{"formula": "BaZn2AlSn", "sg": "I4mm", "case": "(100) face, film 4.6 angstroms in thickness", "xc": "r2SCAN+D3(BJ)+SOC", "work function [eV]": 3.46}
{"formula": "Cs3K3As2", "sg": "R-3m", "xc": "DFT (PBEsol)", "E_form [eV per atom]": -0.15}
{"formula": "L12 TiPt3", "sg": "Pm-3m", "case": "Pb substituting for Ti, 1 in 8", "xc": "DFT (PBEsol)", "substitutional energy [eV]": 3.12}
{"formula": "BaSc2As2", "sg": "I4/mmm", "case": "(100) surface, 4.4 Å film", "xc": "DFT (r2SCAN)", "valence band maximum below the vacuum level [eV]": 3.11}
{"formula": "Co7CuAg2", "sg": "Amm2", "xc": "EAM (force field)", "volume [Å^3/atom]": 12.5}
{"formula": "Ba3Si6N2O12", "sg": "P-3", "case": "C substitutional on N, 1 out of 4", "xc": "DFT (PBEsol)", "remark": "doubtful: two programs disagree under PBEsol", "substitutional energy [eV]": 4.26}
{"formula": "B19 TiAu", "xc": "PBEsol+SOC", "density of electronic states g(E) within roughly 0.2 eV on either side of the Fermi level [states/eV per atom]": 0.907, "largest on-site spin moment [Bohr magnetons]": 0.679, "largest magnitude of the atomic orbital moment μL [Bohr magnetons]": 0.009, "expt.": "ordered moment = 0.15 μB (orthorhombic Pmma, for Ti, neutron diffraction)"}
{"formula": "Ta3FeS6", "sg": "P6322", "case": "Ru substituting for Fe, 1 in 4", "xc": "DFT (PBEsol)", "lattice parameter a [Å]": 5.669, "cell parameter along the c axis [Å]": 11.53, "⟨d⟩ from the doped site to its 6 NNs [Å]": 2.356, "relative change in volume per atom [%]": 1.111}
{"formula": "Hf2TiSnS8", "sg": "C2/m", "case": "ultrathin sheet, number of layers: 2", "xc": "HISS", "calculated direct band gap [eV]": 1.975, "mh* (harmonic average over directions) [m_e]": 0.404}
{"formula": "SrGa2Al", "sg": "Pnma", "case": "(001) face, film 11.4 angstroms in thickness", "xc": "HISS", "remark": "doubtful", "density of electronic states g(E) within roughly 0.2 eV on either side of the Fermi level [states/eV per atom]": 0.313}
{"formula": "Ba2Bi2O2Te3", "sg": "C2/m", "xc": "DFT (PBEsol)", "remark": "doubtful", "mh* (harmonic average over directions) [m_e]": 0.315}
{"formula": "Ba4S3O", "sg": "P-43m", "xc": "DFT (r2SCAN)", "isotropic shear modulus μ (Hill approximation) [GPa]": 4.08, "modulus of elasticity (Hill average) [GPa]": 11.77, "maximum phonon frequency at Γ (simulation cell) [1/cm]": 278.3, "BaO–BaS mixing energy (F-43m endmembers as reference) [meV atom⁻¹]": 29.45, "Poisson's ratio from the Hill-averaged bulk and shear moduli": 0.442, "vL (polycrystal) [km s⁻¹]": 3.298}